Computed values

1. LaCuC (C2/m): DFT (r2SCAN) net spin moment 0.0 Bohr magnetons per atom
2. rhombohedral MgGa2Te4 (R-3m): r²SCAN+rVV10 net spin moment 0.0 Bohr magnetons per atom
3. C-doped InP (2×10¹⁴ cm⁻³) under +0.6% strain: effective-mass theory with HSE06 parameters and dopant level, in ionisation statistics carrier freeze-out point 57.2 K
4. hexagonal LuYF6 (P-6): DFT (r2SCAN) heat of formation -4.4 eV/atom
5. Pd(100)|NiO|NiO|NiO at −1% strain: PBE+U E_vac − EF 4.16 eV, ordering energy 100 meV, 2D stress of the film -31.8 N/m, ideal work of adhesion 0.824 J/m²
6. orthorhombic Bi2WO6 (Aea2): DFT (r2SCAN) heat of formation -1.8 eV/atom [expt.: Bi2WO6 (Pca21): formation enthalpy -1441 kJ/mol (oxide-melt solution calorimetry)]
7. orthorhombic SmLu2Pd2 (Cmmm), hydrogen in an interstitial position: DFT (r2SCAN) (remark: 4f moments left out) binding energy (BE) of one additional H atom 0.83 eV, volume change on inserting one H atom 0.8 Å^3, net cell magnetic moment change ΔM for one added H atom 0.00 μ_B
8. W-4Os (strain ε = 0): VASP (PBE) with frozen cores (remark: counted from the easy core) hard-core energy 135 meV per b
9. SrNd4S5F4 (P4/nmm): DFT (r2SCAN) (remark: 4f moments left out) net spin moment 0.0 Bohr magnetons per atom
10. rhombohedral CsLiO (R-3m): HSE06+D3 computed VBM–CBM gap 3.5 eV
11. KSbF6 (R-3): DFT (r2SCAN) ρ 3.83 g/cm³, formation energy with respect to competing phases -246 meV per atom, atomisation energy per atom 3.86 eV/atom [expt.: KSbF6 (cubic, Ia-3): density 3.457 g/cm³]
12. (100) monoclinic Ca3AcCu3Si3 surface (P2_1/m): DFT (r2SCAN) E_vac − EF 2.3 eV